Task: estimate the DFT-r2SCAN result for V5Fe in Cmmm.
Answer: mean atomic volume 12.5 Å³ per atom

Task: estimate the DFT (LDA) result for PbB2HfSe6 in R-3.
Answer: mean atomic volume 23.9 Å³ per atom

Q: What does GFN1-xTB (tight binding) give for Al₂InBP₄ in R3m (pressure: 16 GPa)?
A: The mean atomic volume is 17.7 Å³ per atom.

Q: What does DFT-r2SCAN give for Ge₂Te₅ in C2/m?
A: The mean atomic volume is 33.4 Å³ per atom.

Task: estimate the DFT-PBEsol result for Al2AsSb in Pmn21 (at 1.5 GPa).
Answer: mean atomic volume 25.3 Å³ per atom

Task: estimate the HSE06+D3 result for SiCl₃ in R-3.
Answer: mean atomic volume 31.6 Å³ per atom

Experimentally, Nb (Im-3m) has a volume of 17.98 Å³/atom (diffraction).
Q: What does SCAN give for omega-niobium in P6/mmm?
A: The mean atomic volume is 18.2 Å³ per atom.

Q: What does MS1 give for the Nb-Ir compound Nb₅Ir in Cmmm?
A: The mean atomic volume is 17.0 Å³ per atom.

Q: What does DFT-r2SCAN give for Tl₂HfBr₆ (thallium hafnium bromide) in C2/m?
A: The mean atomic volume is 33.2 Å³ per atom.

Task: estimate the N12 result for LaTi2Zn in P4mm.
Answer: mean atomic volume 20.5 Å³ per atom

Q: What does HSE12s give for Cu₃AsSe₃S in R3m?
A: The mean atomic volume is 20.9 Å³ per atom.

Q: What does DFT-r2SCAN give for LaFeF₆ (lanthanum iron fluoride) in Fm-3m (ε_biax = -0.8% in the (110) plane)?
A: The mean atomic volume is 19.3 Å³ per atom.

Task: estimate the DFT (LDA) result for Mg₃N₂ (magnesium nitride) in R-3c.
Answer: mean atomic volume 11.9 Å³ per atom

Task: estimate the DFT-r2SCAN result for Hf₂N₂S in Immm.
Answer: mean atomic volume 16.4 Å³ per atom

Task: estimate the r2SCAN0 result for Cd3ZnSe3Te in Cm (at 3 GPa).
Answer: mean atomic volume 27.0 Å³ per atom

Task: estimate the r2SCAN+SOC result for Hf₃NbGa₂N₂ (hafnium niobium gallium nitride) in P3m1.
Answer: mean atomic volume 15.0 Å³ per atom

Task: estimate the DFT (LDA) result for RbAsS₂ in Cc.
Answer: mean atomic volume 29.0 Å³ per atom

Task: estimate the DFT-r2SCAN result for Ga₂In₂As₂PSb in Cmm2.
Answer: mean atomic volume 26.4 Å³ per atom

Task: estimate the r2SCAN+rVV10 result for Lu₂PbCl₂ (lutetium lead chloride) in R-3m.
Answer: mean atomic volume 27.1 Å³ per atom

Q: What does HISS+SOC give for Cd₂SeTe in P3m1?
A: The mean atomic volume is 31.5 Å³ per atom.

Task: estimate the DFT-r2SCAN result for Mg₂AgGaTe₄ (magnesium silver gallium telluride) in I-42m.
Answer: mean atomic volume 32.2 Å³ per atom

In the lab, unstrained Ga2O3 (C2/m) shows a volume of 10.44 Å³/atom (273 K, diffraction).
Q: What does DFT-HSE06 give for Ga₂O₃ (gallium oxide) in Pbcn (uniaxial strain ε = -1% along [001])?
A: The mean atomic volume is 9.3 Å³ per atom.

Task: estimate the PET-OMat-S+D3(BJ) (machine-learned potential) result for CaBaPI in R3m.
Answer: mean atomic volume 33.7 Å³ per atom

Q: What does SevenNet-0 (machine-learned potential) give for Mo3Rh in Pm-3n?
A: The mean atomic volume is 15.5 Å³ per atom.

Q: What does DFT-PBEsol give for CoBiSe (cobalt bismuth selenide) in Pmn2₁?
A: The mean atomic volume is 19.2 Å³ per atom.

Task: estimate the DFT-PBEsol result for Bi₂AgAsS₂ in I-4m2 (pressure: 1 GPa).
Answer: mean atomic volume 26.1 Å³ per atom

As measured, unstrained Pd (Fm-3m) has a volume of 14.75 Å³/atom (diffraction).
Task: estimate the DFT-PBEsol result for Pd (palladium) (uniaxial strain ε = +1.6% along [111]).
Answer: mean atomic volume 14.6 Å³ per atom

Measurements on PdGe (Pnma) find a volume of 15.75 Å³/atom (diffraction).
Task: estimate the BLYP result for PdGe in P4/nmm.
Answer: mean atomic volume 17.5 Å³ per atom

Task: estimate the DFT-r2SCAN result for the La-Cu-Au compound La₁₀CuAu in I4/mmm.
Answer: mean atomic volume 32.9 Å³ per atom

Experimentally, CsBrF6 (R-3) has a volume of 17.48 Å³/atom (diffraction).
Q: What does DFT (LDA) give for CsBrF₆ (cesium hexafluorobromate) in R-3m?
A: The mean atomic volume is 16.6 Å³ per atom.

Q: What does DFT-PBEsol give for V3Rh2Pt in P4/mmm?
A: The mean atomic volume is 13.4 Å³ per atom.

Q: What does DFT-r2SCAN give for MgOsO₄ (magnesium osmium oxide) in P2/c?
A: The mean atomic volume is 10.8 Å³ per atom.